{"compound": "S", "space_group": "I4/mmm", "method": "LDA", "cell volume per atom [Å³/atom]": 20.0, "measured": "S (Fddd): volume = 25.52 Å³/atom (diffraction)"}
{"compound": "YGaI2Cl2", "space_group": "P-1", "method": "rVV10", "cell volume per atom [Å³/atom]": 35.2}
{"compound": "Zr2Ir3CuSi4", "space_group": "P-4m2", "method": "HSEsol", "cell volume per atom [Å³/atom]": 15.2}
{"compound": "Ti2Mo2Ru", "space_group": "I4/mmm", "system": "-2.4% axial strain in the [100] direction", "method": "GGA-PBEsol", "cell volume per atom [Å³/atom]": 14.6}
{"compound": "MnAl2TiO6", "space_group": "R3", "method": "HSE", "remark": "not the ground state", "cell volume per atom [Å³/atom]": 9.5}
{"compound": "Mn6NiBi2", "space_group": "P-62m", "system": "-1% biaxial strain parallel to (10-10)", "method": "HSE", "cell volume per atom [Å³/atom]": 19.8}
{"compound": "Mg2SnSiN4", "space_group": "I-42m", "method": "HSE", "cell volume per atom [Å³/atom]": 12.0}
{"compound": "C2H6Zn", "space_group": "P21/c", "system": "at 8 GPa", "method": "r2SCAN+D3(BJ)", "cell volume per atom [Å³/atom]": 6.8}